DFT results

We ran rev-vdW-DF2 on triclinic C6H14F2N2O10Sn2 (space group P-1) (external pressure of 2 GPa) (remark: doubtful) and found that its electron band mass is 2.95 mₑ.

When rhombohedral SbScO3 (space group R3m) is calculated with DSH, the computed smallest valence-to-conduction band gap at the same k-point is 5.486 eV and the median ħω of optical transitions is 9.041 eV.

We ran GGA-PBEsol on MnPt14Sn (space group P4/mmm) and found that its heat of formation is -0.15 eV per atom.

We ran r²SCAN on cubic VInF3 (space group Pm-3m) and found that its lattice parameter along the a axis is 4.179 angstrom, its mass per unit volume is 5.069 g/cm³ and its average nearest-neighbor distance is 2.262 angstrom.

When La4AsS7 (space group P-4m2) is calculated with HSE, the cell volume per atom is 22.7 Å³ per atom.

When orthorhombic CaAu2SiS4 (space group I222) is calculated with r²SCAN, the electron band mass is 0.29 mₑ.

When Ti4MoCu3 (space group P4/mmm) is calculated with SCAN+rVV10, the electronic DOS in a window of about ±0.2 eV centered on the Fermi energy is 0.793 states/eV per atom, the electron spin polarization in an energy window around E_F is 1.48 % and the largest local magnetic moment (spin contribution) is 0.730 μB.

When SiGa (space group I-4m2) is calculated with DFT-LDA, the computed energy band gap is 0.00 eV.

We ran HSE on tetragonal Ba2CaSn2O7 (space group I4/mmm) (external pressure of 10 GPa) and found that its computed energy band gap is 4.70 eV.

We ran LAK on monoclinic Ru3Ni2Al5 (space group P2/m) (+0.75% (001) biaxial strain) and found that its electronic DOS in a window of about ±0.2 eV centered on the Fermi energy is 0.216 states/eV per atom.

We ran DFT-LDA on monoclinic CuGaTe2 (space group Pm) and found that its electronic DOS in a window of about ±0.2 eV centered on the Fermi energy is 0.053 states/eV per atom.

We ran vdW-DF2 on tetragonal MnRu2PtNi4 (space group P4/mmm) and found that its electronic DOS in a window of about ±0.2 eV centered on the Fermi energy is 1.458 states/eV per atom, its electron spin polarization in an energy window around E_F is 14.45 % and its largest local magnetic moment (spin contribution) is 2.632 μB.

We ran WC on monoclinic Mg2CdZnO4 (space group Pm) ([100] axis strained by +1.6%, remaining dimensions unchanged) and found that its computed energy band gap is 1.36 eV.

When trigonal Ca2MnI6 (space group P-31m) (external pressure of 2 GPa) is calculated with rMGGAC, the largest local magnetic moment (spin contribution) is 4.545 μB.

When TiCr2 (space group Fd-3m) is calculated with optB88-vdW, the computed energy band gap is 0.00 eV.

When rhombohedral Na4ZnBi2 (space group R-3m) is calculated with PBEsol+U (remark: doubtful: the gap is so narrow that the bands may be crossed or inverted), the computed smallest valence-to-conduction band gap at the same k-point is 0.221 eV.

We ran GGA-PBEsol on monoclinic Sc2V2O7 (space group C2/m) (non-spin-polarized) and found that its energy relative to the ferromagnetically initialized configuration is 211.6 meV per V atom.

We ran SevenNet-l3i5 (machine-learned potential) on tetragonal FeNi4In5 (space group P4/mmm) and found that its softest optical mode frequency at q = 0 (negative if unstable) is 39.73 cm-1.

When monoclinic Cd3Pb3Se2Te4 (space group Cm) is calculated with r²SCAN, the heat of formation is -0.51 eV per atom.

We ran PBEsol+U on cubic Cu3N (space group Pm-3m) (under +1.8% shear between [001] and [110]) and found that its E(ε) − E(0) is 0.237 meV atom⁻¹ and its stress in shear is 0.305 GPa.

We ran r²SCAN on orthorhombic MnZn3Te2Se2 (space group Cmm2) (remark: not the ground state) and found that its electron band mass is 0.16 mₑ.

We ran PET-MAD-S 1.6 (machine-learned potential) on AuAg (space group R-3m) and found that its cell volume per atom is 17.6 Å³ per atom.

We ran MACE-MPA-0 (machine-learned potential) on rhombohedral Rh4NiSi2 (space group R-3m) and found that its single-crystal elastic constant C44 is 97.75 GPa, its Poisson's ratio ν_H in the Hill approximation is 0.338, its polycrystalline P-wave velocity is 5.962 km/s, its isotropic aggregate V_S is 2.948 km/s and its θ_D^el is 413.5 K.

When orthorhombic MoNiAg2Al6 (space group Amm2) ([100] axis strained by -3%, remaining dimensions unchanged) is calculated with MS-PBEl, the electronic DOS in a window of about ±0.2 eV centered on the Fermi energy is 0.308 states/eV per atom.

We ran SevenNet-l3i5 (machine-learned potential) on FeGa12 (space group Im-3) and found that its cell volume per atom is 17.4 Å³ per atom.

When rhombohedral Mg4RhPd2Ag (space group R-3m) is calculated with GGA-PBEsol, the electronic DOS in a window of about ±0.2 eV centered on the Fermi energy is 0.420 states/eV per atom.

When MgCu2SiSSe3 (space group P1) (P1 order with 50% unlike pairs) is calculated with HSE, the cell volume per atom is 21.4 Å³ per atom.

When tetragonal Hf2Ir (space group I4/mcm) is calculated with vdW-DF2, the electronic DOS in a window of about ±0.2 eV centered on the Fermi energy is 0.905 states/eV per atom.

When tetragonal Mg2HgZnS4 (space group I-42m) (under +0.75% shear between [100] and [001]) is calculated with HSE, the computed smallest valence-to-conduction band gap at the same k-point is 2.811 eV, the orientationally averaged effective hole mass (harmonic average) is 0.510 mₑ, the E(ε) − E(0) is 0.130 meV atom⁻¹ and the stress in shear is 0.244 GPa.

Experiment gives unstrained Nb3Ir (Pm-3n) a band gap of 0 eV (a metal, no gap). We ran HSE on A15 Nb3Ir (+1.2% (111) biaxial strain) and found that its computed energy band gap is 0.00 eV.

When triclinic NaAg3C4N4S4 (space group P1) is calculated with r²SCAN (remark: doubtful: it includes the strain energy of another functional's geometry), the heat of formation is 0.02 eV per atom.

We ran HSE on orthorhombic LaInHgS3 (space group Cmcm) ([100] axis strained by +1%, remaining dimensions unchanged) and found that its computed energy band gap is 1.33 eV.